compound  symmetry  case  method  remark  result  experimental value
B2 RuAl  -  neutral N in an interstitial position (N_i), 32-atom host supercell  PBE  -  largest shift of a host atom 0.338 Å  -
t-Te  -  substitutional Bi (BiTe), on 1 of 27 sublattice sites  r²SCAN+D3(BJ)  doubtful: it includes the strain energy of another functional's geometry  substitution energy -0.1 eV  -
TaP  I41md  -  PBE  -  bulk modulus 205 GPa  bulk modulus = 225 GPa (synchrotron XRD in a diamond anvil cell)
MoSBr  F-43m  neutral Br-site vacancy (VBr), 24-atom host supercell  PBE  doubtful: the moment doesn't fit the electron count, so bands are partly filled on this k-mesh  computed gap between filled and empty levels 0.000 eV  -
Nb3Ga2  P4/mbm  (100) surface, 10.4 Å thick layer  PBE  -  density of states within about 0.2 eV of the Fermi level 0.774 states/eV per atom  -
Mg2Zn3S5  Cm  neutral Mg on the Zn site (MgZn) (site 3 of 3), 30-atom supercell, referenced to the pure elements  SevenNet-0 (machine-learned potential)  -  defect formation energy -1.2 eV  -
TaP4  P4/mmm  (101) surface, 8.1 Å film  r²SCAN  doubtful: it includes the strain energy of another functional's geometry  surface energy 0.8 J/m²  -
MgScSe2I  I-4m2  Sc-site Ti (TiSc), on 1 of 5 sublattice sites  HSEsol  doubtful  computed widest gap near the Fermi level 2.037 eV  -
CsRbI2  R-3m  -  MACE-MPA-0 (machine-learned potential)  -  volume 55 Å³ per atom  -
L11 PtCu  R-3m  (10-10) surface, 5.5 Å film  MEAM (force field)  -  surface energy 1.7 J/m²  -
GaAlB4N6  Cm  neutral N-site vacancy (VN) (site 4 of 6), 36-atom host supercell  r²SCAN  -  net spin moment of the cell 1 μB; largest spin moment on one atom 0.119 μB  -
VW2Si6  Fmmm  -  WC  -  computed band gap 0.0 eV  -
GaNbC2  P63mc  (10-10) surface, 8.9 Å thick layer  PBEsol  doubtful: it includes the strain energy of another functional's geometry  surface energy 1.8 J/m²  -
HfNb3S8  P-3m1  ultrathin sheet, number of layers: 1  PBE  -  work function 5.4 eV  -
Ba4In2S5Te2  P4/mbm  (100) surface, 8.5 Å thick layer  PBE  -  mean distance to the nearest neighbour 2.760 Å; distance between the film's outermost nuclei 7.302 Å; shortest distance between two atoms 2.432 Å  -
Li2Au3Sn  C2/m  (010) surface, 8.4 Å thick layer  PBE  -  surface energy 0.6 J/m²  -